Computed values

Experiment gives C2H3N (Cmc21) at ambient pressure a volume of 10.74 Å³/atom (206 K, diffraction). We ran r2SCAN+D4 on β-acetonitrile (C2H3N) (at 1 GPa) and found that its volume is 9.0 Å³/atom.
We ran PET-OMAD-S (machine-learned potential) on V5Ta intermetallic [P-62m, no. 189] and found that its volume is 14.2 Å³/atom.
We ran r2SCAN+D3(BJ)-ATM on C12H8N2S4 [P-1, no. 2] and found that its volume is 11.7 Å³/atom.
When Nb3Ru intermetallic [Pm-3n, no. 223] (-1% uniaxial strain along [111]) is calculated with r2SCAN, the volume is 16.9 Å³/atom.
We ran SG4 on Y3Sb2Se [Immm, no. 71] and found that its volume is 26.7 Å³/atom.
As measured, ZnTe (F-43m) has a volume of 28.08 Å³/atom (diffraction). When the zinc telluride ZnTe [R3m, no. 160] is calculated with optB88-vdW, the volume is 29.1 Å³/atom.
We ran SevenNet-l3i5 (machine-learned potential) on W3Au intermetallic [Pm-3n, no. 223] (-0.8% uniaxial strain along [111]) and found that its volume is 16.5 Å³/atom.
We ran MACE-MPA-0 (machine-learned potential) on ordered Ge0.5Si0.5O2 [P-421m, no. 113] (+1.6% biaxial strain in the (100) plane) and found that its volume is 9.0 Å³/atom.
In the lab, C3H6N8 (P-1) at ambient pressure shows a volume of 8.57 Å³/atom (150 K, diffraction). When C3H6N8 [P-1, no. 2] (at 1 GPa) is calculated with rVV10, the volume is 8.2 Å³/atom.
When CsAuBr2I [I4/mmm, no. 139] is calculated with PBEsol+D3(BJ), the volume is 33.0 Å³/atom.
We ran SevenNet-l3i5 (machine-learned potential) on the manganese iron germanide MnFe6Ge6 [P6/mmm, no. 191] and found that its volume is 13.5 Å³/atom.
When MgPtGa intermetallic [I4mm, no. 107] is calculated with MACE-MPA-0 (machine-learned potential), the volume is 16.3 Å³/atom.
When the barium magnesium oxide BaMg2O3 [Immm, no. 71] is calculated with PBEsol, the volume is 13.2 Å³/atom.
We ran r2SCAN on MoMnFeGa intermetallic [F-43m, no. 216] and found that its volume is 12.4 Å³/atom.
In experiments on unstrained Fe3Ga (Pm-3m), the volume is 12.45 Å³/atom (diffraction). We ran CHGNet 0.3.0 (machine-learned potential) on D019 Fe3Ga [P63/mmc] (-2% uniaxial strain along [0001]) and found that its volume is 12.0 Å³/atom.
When unstrained Au3Cu (Pm-3m) is measured, the volume is 15.58 Å³/atom (diffraction). We ran EAM (force field) on Au3Cu [Pmmn] (+1.6% biaxial strain in the (001) plane) and found that its volume is 15.4 Å³/atom.
When BaAuGa [Pnma] is calculated with PBEsol, the volume is 25.0 Å³/atom.
We ran PET-OMat-S (machine-learned potential) on NaAgBaCoV2O8 [P3m1, no. 156] and found that its volume is 14.2 Å³/atom.
When the calcium lead telluride CaPb2Te3 [Immm, no. 71] (-0.5% uniaxial strain along [010]) is calculated with PET-OMat-S (machine-learned potential), the volume is 34.6 Å³/atom.
We ran rVV10 on YRuZn4 [F-43m] and found that its volume is 16.1 Å³/atom.
We ran GFN1-xTB (tight binding) on the molybdenum vanadium sulfide Mo3VS8 [P63/mmc, no. 194] (remark: doubtful: it relaxed to a cell whose proportions differ from the given one's by over 8%) and found that its volume is 17.0 Å³/atom.
Experiment gives unstrained VPd2 (Immm) a volume of 14.18 Å³/atom (diffraction). We ran PBEsol on VPd2 intermetallic [Immm, no. 71] (-2% biaxial strain in the (010) plane) and found that its volume is 13.6 Å³/atom.
We ran SCAN+rVV10 on the scandium palladium antimonide Sc2PdSb3 [P-4m2, no. 115] and found that its volume is 22.3 Å³/atom.
As measured, CH7N7O4 (Pc) at ambient pressure has a volume of 9.59 Å³/atom (293 K, diffraction). When CH7N7O4 [Pc, no. 7] (at 1.5 GPa) is calculated with r2SCAN+D3(BJ), the volume is 8.4 Å³/atom.